Calculated properties

Within GGA-PBEsol, the (101) surface of MnFeAl4 (P4/mmm) (5.6 Å film) (remark: doubtful) is found to have a work function φ of 4.31 eV. A neutral Ga vacancy in ScZn2Ga (P4/mmm) (32-atom cell) was studied in HSEsol, where its average DOS within approximately ±0.4 eV of the Fermi level equals 0.438 states/eV per atom. Within DFT-LDA, Pb substituting for Bi in PdSn6Bi2 (P31m) (1 in 6) (remark: doubtful: it includes the strain energy of another functional's geometry) is found to have a substitutional energy of -0.06 eV. LiNbIrAl (F-43m) was studied in r²SCAN, where its unit-cell parameter a equals 6.139 Å, its density ρ equals 9.158 g/cm³, its average nearest-neighbor distance ⟨d_NN⟩ equals 2.658 Å and its shortest interatomic distance equals 2.658 Å. Within HSE, CsK3Hf4Te8 (R3m) is found to have an average volume per atom of 31.8 Å^3/atom. The Sn_{In} defect in InPt6Cr (#123) (1/4 substitution) was studied in HSE, where its average DOS within approximately ±0.4 eV of the Fermi level equals 0.562 states/eV per atom, its spin polarization P close to the Fermi level equals 40.01 %, its net spin magnetic moment per cell equals 7.994 Bohr magnetons and its largest on-site spin moment equals 3.206 Bohr magnetons. Within r²SCAN, Au substituting for Cu (5-fold site) in Sr2MnCu3As4 (P-4m2) (6.67% Au) (remark: not the ground state; doubtful) is found to have an average DOS within approximately ±0.4 eV of the Fermi level of 0.230 states/eV per atom. The Sb_{Te} defect (site 1 of 4) in NbTaZr2Te8 (#164) (1/24 substitution) was studied in r2SCAN+D3(BJ), where its average DOS within approximately ±0.4 eV of the Fermi level equals 0.467 states/eV per atom. Within r²SCAN, LiFeO3 (R-3) is found to have a largest on-site spin moment of 2.458 Bohr magnetons. Within r2SCAN+D3(BJ)+SOC, MgCdTe2 (I-42d) is found to have a direction-averaged hole mass m_h (harmonic mean) of 0.308 m_e. a BiCuCa(110) slab (#216) (7.0 Å slab) was studied in HSE, where its calculated min. direct gap equals 0.703 eV. Within r2SCAN+rVV10, a 2D sheet of Pb4O2SBr2 (#12) (2-layer) is found to have a calculated band-gap energy of 2.15 eV. Ti5TaN6 (C2/m) was studied in r2SCAN+D3(BJ)-ATM+SOC (remark: doubtful: it includes the strain energy of another functional's geometry), where its formation energy equals -1.87 eV per atom. Within MACE-MPA-0 (machine-learned potential), In6Cu3Co (#156) is found to have a formation energy of 0.03 eV per atom. The Ga_{Ni} defect in OsTl2NiO6 (#225) (1/4 substitution) was studied in GGA-PBEsol (remark: not the ground state; doubtful: the moment doesn't fit the electron count, so bands are partly filled on this k-mesh), where its calculated ε(lowest unoccupied) − ε(highest occupied) equals 0.000 eV. A film, in (100) orientation, of Sn2AgRh2 (approximately 11 Å thick, indexed in the ordered unit cell, with Co on the outermost Rh sites) was studied in GGA-PBEsol, where its work function φ equals 4.62 eV. Within r²SCAN, CuLa3SiS7 (#173) is found to have a unit-cell parameter a of 10.36 Å and a c-axis length of 5.850 Å. Experimentally, it has a = 10.323, c = 5.799 Å (single crystal, 100 K, single-crystal X-ray diffraction). Pt8W (#139) was studied in EAM (force field), where its elastic constant C44 equals 64.60 GPa, its ν_H equals 0.405, its longitudinal sound speed in the polycrystalline material equals 3.863 km/s, its polycrystalline shear wave velocity equals 1.541 km/s and its elastic Debye temperature θ_D equals 209.2 K. Within r²SCAN, the Cu_{Mn} defect in MnSr2Te2F2 (#115) (1/4 substitution) is found to have a substitutional energy of 1.55 eV. InAgNi2 (#164) was studied in r²SCAN, where its average DOS within approximately ±0.4 eV of the Fermi level equals 0.826 states/eV per atom. Within r²SCAN, a (10-10) film of Ti6NiAs2 (about 12 Å thick (on the ordered crystal's own axes), with Hf for the outermost Ti) (remark: doubtful) is found to have a work function φ of 3.63 eV. Within DFT-LDA, the neutral La_{Ca} defect in La4CaTe5 (#139) (50-atom supercell) is found to have an average DOS within approximately ±0.4 eV of the Fermi level of 0.507 states/eV per atom. a FeBaO6I(11-20) slab (#149) (5.2 Å slab) was studied in TASK (remark: not the ground state), where its net magnetization equals 0.33 μB/atom. Hf3Zr2C3N2 (Cm) was studied in r²SCAN, where its average DOS within approximately ±0.4 eV of the Fermi level equals 0.210 states/eV per atom.